r2SCAN+U run on NaFeO2 (P41212) finished: magnetic moment = 0.0 μ_B/atom [experiment: NaFeO2 (R-3m): saturation moment per atom = 1.25 μB (in a saturating field, pulsed-field magnetization to 25 T)]
r2SCAN+rVV10 run on NiBi3 intermetallic (Pnma, orthorhombic), (100) surface, non-spin-polarized finished: work function = 3.7 eV
the study of adsorption in HSE06+D4 (starting from r2SCAN's structures) run on half-Heusler MgAuSn (F-43m), (111) surface finished: HSE06-D4 adsorption energy of CO = -0.44 eV
r2SCAN run on BiGe5La8 (I-4, tetragonal), interstitial O atom (O_i) finished: binding energy Eb of one inserted O atom = 4.89 eV, effective volume of one added oxygen atom = 20.0 Å³, ΔM_tot of the cell on adding one O atom = 0.97 Bohr magnetons
r2SCAN+rVV10 run on Ca2O9Rb2Si3 (Pc, monoclinic) finished: K0 = 63 GPa
r2SCAN run on cubic perovskite KO3Ta finished: D_calc = 7.01 g/cm3, ΔE vs. competing phases = -87 meV per atom, cohesive energy Ec = 6.37 eV/atom [experiment: density = 7.022 g/cm³ (cubic perovskite, calculated from crystal structure)]
r2SCAN run on Mn3Zn11 intermetallic (Immm, orthorhombic) finished: shear modulus = 52 GPa, Young's modulus = 131 GPa
r2SCAN run on ScHf4NbSi4 (Pm) finished: weighted surface energy γ̄ (Wulff shape) = 2.11 J/m², flatness of the minimum-surface-energy crystal shape = 1.01, elongation of the equilibrium crystal shape = 1.02, equilibrium crystal shape (ECS) sphericity Ψ = 0.95, E_form (5 nm NP) = -0.521 eV/atom
r2SCAN run on HgSn3SbP (P21/m) finished: magnetic moment = 0.0 μ_B/atom
HSE06 run on zinc tantalum oxide Zn3Ta2O8 (C2/c, monoclinic) finished: calculated bandgap = 5.5 eV [experiment: band gap = 4.5 eV (powder, UV-Vis diffuse reflectance)]
r2SCAN run on isoferroplatinum (FePt3), (111) surface finished: surface energy = 1.9 J/m²
r2SCAN run on RbAg3Al2 intermetallic (Cmcm, orthorhombic), interstitial H atom (H_i) (remark: in a cell of 12 atoms) finished: binding energy Eb of one inserted H atom = -0.24 eV, effective volume of one added hydrogen atom = 1.1 Å³
r2SCAN+rVV10 run on radium lutetium oxide Ra3Lu4O9 (R-3, rhombohedral) finished: shear modulus = 62 GPa, Young's modulus = 159 GPa
r2SCAN run on Mn2FeSn3 (Cmmm), (001) surface finished: adsorption energy of the undissociated CO2 molecule with the r²SCAN meta-GGA = -0.09 eV
r2SCAN run on erbium silver tungsten oxide ErAgW2O8 (C2/m, monoclinic) finished: ε∞ (r2SCAN) = 4.52
r2SCAN run on aluminum zirconium tantalum oxide Al7ZrTa16O48 (Fmmm, orthorhombic) finished: magnetic moment = 0.0 μ_B/atom
r2SCAN run on barium manganese ruthenium oxide BaMn2Ru4O11 (P63mc, hexagonal), neutral O vacancy (V_O), in the oxygen-rich limit finished: formation enthalpy = 2.8 eV
r2SCAN+rVV10 run on CaZr4S8 (R-3m), (0001) surface finished: work function = 3.0 eV
r2SCAN run on niobium selenide Nb2Se9 (P-1, triclinic) finished: ε∞ (r2SCAN) = 8.49
a search for hops corrected in HSE06 (with a learned potential, which alone relaxed some or all structures) run on titanium tin oxide TiSnO4 (Cmmm, orthorhombic), ion: O, by: vacancy, directions: 3 (remark: here with no correction for the supercell's size) finished: HSE06 migration energy for three-dimensional vacancy-mediated O diffusion = 2.00 eV
r2SCAN run on Ti2Ta3Mo4 intermetallic (I4/mmm, tetragonal) finished: calculated bandgap = 0.0 eV
r2SCAN run on Cu5Al6 intermetallic (Immm, orthorhombic) finished: average volume per atom = 14 Å3/atom
r2SCAN run on calcium lutetium oxide CaLu2O4 (Pnma, orthorhombic), (001) surface finished: surface energy = 1.1 J/m²
r2SCAN run on LiZrPd6 (Fm-3m) finished: magnetic moment = 0.0 μ_B/atom